DFT results

PBE gives TaVCSn (Pmm2) (on the lattice of GeVCSn) a D(E) averaged from about 0.2 eV below to about 0.2 eV above E_F of 0.885 states/eV per atom and a mean Fermi velocity ⟨v_F⟩ of 1.667 10⁵ m/s.
PBEsol gives rhombohedral NbTaLi₂O₆ (R3, #146) (remark: doubtful) an electron band mass of 1.21 m_0.
SCAN predicts that hexagonal platinum monosilicide (PtSi) (P6₃mc, #186) has a D(E) averaged from about 0.2 eV below to about 0.2 eV above E_F of 0.288 states/eV per atom and a mean Fermi velocity ⟨v_F⟩ of 10.13 10⁵ m/s.
HSE06 gives monoclinic SnCd₂GeAs₄ (C2, #5) a theoretical energy gap of 0.35 eV.
r²SCAN gives a two-dimensional structure of gallium(II) telluride (GaTe) (in-plane uniaxial ε = +6%, ⊥ shortest lattice translation, other dimensions kept constant) an electron affinity χ of 4.00 eV.
LAK predicts that Cd4SSe2Te (Pm) (remark: doubtful: it includes the strain energy of another functional's geometry) has a formation energy from the elements of -0.75 eV/atom.
r²SCAN predicts that tetragonal Co₃Fe₁₃ (P4/mmm, #123) has a magnetization M of 2.49 μB per atom.
MACE-MPA-0 (machine-learned potential) predicts that tetragonal Hf₂CaSrO₆ (P4/mmm, #123) (remark: without LO-TO splitting) has a highest Γ-point phonon frequency of 825 1/cm.
As measured, BN (hexagonal (h-BN), P63/mmc) has a smallest direct gap of 6.4 eV (film, 300 K, photocurrent spectroscopy). GW (G0W0 from PBEsol) gives hexagonal boron nitride (BN) (P6̄m2, #187) ((0001) plane strained biaxially by +2%) a theoretical minimum direct band gap of 5.883 eV.
When ZnTe (zincblende, F-43m) is measured, the band gap is 2.28 eV (300 K). PW91 gives hexagonal zinc telluride (ZnTe) (P6₄22, #181) a theoretical energy gap of 0.27 eV.
r²SCAN predicts that tetragonal CrNbN₂ (P4/mmm, #123) (under uniaxial strain of -1.5% in the [100] direction) has a D(E) averaged from about 0.2 eV below to about 0.2 eV above E_F of 0.426 states/eV per atom, a mean Fermi velocity ⟨v_F⟩ of 6.192 10⁵ m/s, a spin polarization near the Fermi level of 10.08 % and a largest on-site spin moment of 2.825 μB.
HSE03 gives a two-dimensional structure of ZrHfS₂Se₂ (ε_biax = +1% in plane) a theoretical minimum direct band gap of 1.400 eV.